Simulation summary

## orthorhombic In2GaP3 (Pmm2, #25)
LDA results
calculated largest eigenvalue gap in the neighborhood of the Fermi level: 0.583 eV
calculated E_LUMO − E_HOMO: 0.583 eV

## rhombohedral In2Al5P3As4 (R3m, #160), substitutional silicon on the phosphorus site (next to 4 Al), substitution level 1/9
LDA results
remark: doubtful: the moment doesn't fit the electron count, so bands are partly filled on this k-mesh
calculated largest eigenvalue gap in the neighborhood of the Fermi level: 1.122 eV
calculated E_LUMO − E_HOMO: 0.000 eV

## rhombohedral MgCdZn5O7 (R3m, #160), neutral cadmium-on-zinc antisite (site 3 of 5), supercell of 42 atoms
N12-SX results
calculated largest eigenvalue gap in the neighborhood of the Fermi level: 2.084 eV
calculated E_LUMO − E_HOMO: 2.084 eV

## trigonal InGa3Al4Se8 (P3m1, #156), substitutional lead on the gallium site (site 3 of 3), substitution level 1/9
DD-RSH-CAM results
remark: doubtful
calculated largest eigenvalue gap in the neighborhood of the Fermi level: 0.695 eV
total spin magnetic moment of the cell: 1 μB

## h-tungsten(VI) oxide (P6/mmm, #191)
HSE06 results
calculated largest eigenvalue gap in the neighborhood of the Fermi level: 1.696 eV
calculated E_LUMO − E_HOMO: 1.696 eV
lab value: WO3 (hexagonal, P6/mmm): band gap = 2.74 eV (nanostructure, UV-vis diffuse reflectance)

## monoclinic CdC4N2H4Cl2 (C2/m, #12), substitutional tellurium on the chlorine site, substitution level 1/4
HLE17 results
remark: doubtful
calculated largest eigenvalue gap in the neighborhood of the Fermi level: 1.076 eV

## Cs2KIrF6 (Fm-3m), Sb substituting for Ir, 1 in 4
B1WC results
calculated largest eigenvalue gap in the neighborhood of the Fermi level: 4.221 eV
calculated E_LUMO − E_HOMO: 4.221 eV

## triclinic LiFeO3 (P1, #1), substitutional manganese on the iron site (site 2 of 2), substitution level 1/6
HSE06 results
remark: not the ground state
calculated largest eigenvalue gap in the neighborhood of the Fermi level: 1.601 eV
calculated E_LUMO − E_HOMO: 1.601 eV
total spin magnetic moment of the cell: 17 μB
max. atomic spin moment ms: 2.665 μB